Calculated properties

Compound, Symmetry, measured, Functional, Mean atomic volume [Å^3/atom]
hexagonal Mg3Co, P6_3cm, -, r2SCAN, 19.1
orthorhombic Ti22Ta2O49, Pmm2, -, r2SCANh, 11.3
hexagonal La3AgSiSe7, P6_3, volume 24.16 Å³/atom (diffraction), r2SCAN+rVV10, 25.7
orthorhombic OsIr3Al5, Cmmm, -, r2SCAN, 13.5
triclinic La4Ac2CuW2O13Cl5, P-1, -, r2SCAN+rVV10, 15.7
monoclinic Ti2TaO2N, Pm, -, r2SCAN, 10.7
tetragonal RbAl7O2N6, I-4m2, -, r2SCAN+rVV10, 11.2
nitronium nitrate (dinitrogen pentoxide), -, volume 11.89 Å³/atom (diffraction), r2SCAN+rVV10, 11.3